Computed values

At the hybrid DFT (HSE06) level, the neutral F interstitial (F(i)) in zinc-blende ZnPo (calculated in a cell of 32 atoms) shows a calculated widest DOS gap near the Fermi level E_F of 0.549 eV and a calculated electronic gap between occupied and empty levels of 0.000 eV. At the HSEsol level, a neutral missing O atom (V(O)) (site 4 of 7) in Zn3CdMg3O7 (Cm) (calculated in a cell of 28 atoms) shows a calculated widest DOS gap near the Fermi level E_F of 2.506 eV and a calculated electronic gap between occupied and empty levels of 2.506 eV. At the HISS level, a neutral missing Zr atom (V(Zr)) (site 3 of 3) in ordered Hf0.25Zr0.75O2 (Cm) (calculated in a cell of 36 atoms) (remark: doubtful) shows a calculated widest DOS gap near the Fermi level E_F of 2.555 eV. At the DFT (r2SCAN) level, a neutral missing Zn atom (V(Zn)) (site 6 of 6) in Zn6S2SeTe3 (Cm) (calculated in a cell of 36 atoms) shows a calculated widest DOS gap near the Fermi level E_F of 1.228 eV and a calculated electronic gap between occupied and empty levels of 0.000 eV. According to PBE0, titania-II (Pbcn) has a calculated widest DOS gap near the Fermi level E_F of 5.001 eV and a calculated electronic gap between occupied and empty levels of 5.001 eV. In the lab, TiO2 (Pbcn) shows a band gap of 3.18 eV (powder, nanostructure, valence-loss EELS and UV-VIS diffuse reflectance). At the hybrid DFT (HSE06) level, Sb substituting for Bi (site 2 of 4) in GeBi4S7 (Cm) (1 in 12) shows a calculated widest DOS gap near the Fermi level E_F of 1.342 eV and a calculated electronic gap between occupied and empty levels of 1.342 eV. At the HISS level, Zn6SSe2Te3 (Cm) shows a calculated widest DOS gap near the Fermi level E_F of 1.771 eV and a calculated electronic gap between occupied and empty levels of 1.771 eV. At the DD-r2SCANH level, Ge incorporated on the O sublattice (Ge(O)) (next to 1 Sn) in K2NiF4-type barium orthostannate (1 in every 20 substituted) shows a calculated widest DOS gap near the Fermi level E_F of 2.707 eV, a calculated electronic gap between occupied and empty levels of 2.707 eV, a net spin magnetic moment per cell of 2 μ_B and a max. atomic spin moment m_s of 0.739 μ_B.